Calculated properties

We ran r2SCAN+D4 on LuFeO$_3$ orthoferrite and found that its Fe spin moment is 3.79 Bohr magnetons. When LuFeO3 (P63cm) is measured, the ordered moment is 2.84 μB (for Fe, 6 K, neutron diffraction).
We ran vdW-DF2 on B1 CaO and found that its average volume per atom is 14.5 Å3/atom. Experimentally, it has a volume of 13.97 Å³/atom (293 K, diffraction).
When EuF2 (space group Fm-3m) is calculated with vdW-DF3-opt2 (remark: the same as its TO mode, since it is a metal in this method), the ν$_{LO}$(Γ) is 177 1/cm. Experimentally, it has a zone-centre LO phonon of 347 cm⁻¹ (fluorite, 298 K).
We ran r2SCAN, harmonic on normal spinel MgAl$_2$O$_4$ and found that its highest zone-center phonon frequency with LO-TO splitting is 855 1/cm.
We ran r2SCAN+rVV10 on α-quartz GeO$_2$ and found that its E$_f$ is -1.80 eV atom⁻¹. In experiments on it, the formation enthalpy is -132.58 kcal/mol (hexagonal, 298 K, fluorine bomb calorimetry).
We ran HSE06 hybrid DFT on the lutetium cobalt boride LuCo$_3$B$_2$ (space group P6/mmm) and found that its magnetic moment is 0.18 μB/atom.
We ran vdW-DF2 on B1 LaN and found that its E$_f$ is -1.47 eV atom⁻¹. When it is measured, the formation enthalpy is -302 kJ/mol (rock salt).
When green phase BaEr$_2$CuO$_5$ is calculated with DFT (PBE), the unit-cell parameter a is 12.148 angstrom, the lattice parameter b is 5.658 angstrom and the lattice constant c is 7.173 angstrom. When it is measured, a = 12.12, b = 5.613, c = 7.093 Å (diffraction, on the paper's own axes).